First-principles data

Compound	Space group	Theory	Cell volume per atom [Å^3/atom]	experiment
Sr2LaRhO6	P21/c	DFT-r2SCAN	14.6	-
GdPdSbO6	P312, trigonal	DFT-r2SCAN	12.9	-
MgTi4Ru5	P4/mmm, tetragonal	DFT-r2SCAN	14.6	-
Y2AuSn3	Fmmm	DFT-r2SCAN	25.7	-
NbPtCu	P-6m2, hexagonal	DFT-r2SCAN	14.8	-
C12H14CaN8	P21/c, monoclinic	r2SCAN+rVV10	10.0	-
Nb2Ni3Si	P63/mmc	DFT-r2SCAN	12.9	-
CaLa3VO8	Cmcm, orthorhombic	DFT-r2SCAN	15.7	-
Na3B5O9·H2O	Pca21, orthorhombic	DFT-r2SCAN	9.4	-
RbY(TeO3)2	Pnma	DFT-r2SCAN	18.2	volume = 17.90 Å³/atom (298 K, diffraction)
VCu3Au12	P4/mmm, tetragonal	DFT-r2SCAN	16.4	-
Cs2RbTiF6	P-1, triclinic	r2SCAN+U	20.1	-
ordered V2W2.5Mo0.5	P4/mmm, tetragonal	DFT-r2SCAN	14.7	-
K2Pu2O7	P21/m, monoclinic	r2SCAN+U	16.0	-
BiNiO3	R-3	r2SCAN+U	12.6	-
AuSeCl7	P21/c, monoclinic	r2SCAN+rVV10	26.6	volume = 27.64 Å³/atom (diffraction)
Ta6InSb	Pm-3, cubic	DFT-r2SCAN	18.5	-
NaLaScSbO6	Pc, monoclinic	DFT-r2SCAN	12.6	-
Nb2WMn	P4/mmm, tetragonal	DFT-r2SCAN	16.2	-
Ni4Ir2In2C	P4/mmm, tetragonal	DFT-r2SCAN	12.8	-
La2Cu3	Cmce, orthorhombic	DFT-r2SCAN	20.9	-
C5H3NOS	P21/c	r2SCAN+rVV10	12.1	-
Na3Sc2PaSe6	C2/m, monoclinic	DFT-r2SCAN	24.2	-
LaCeCuS4	P21/m, monoclinic	DFT-r2SCAN	21.7	-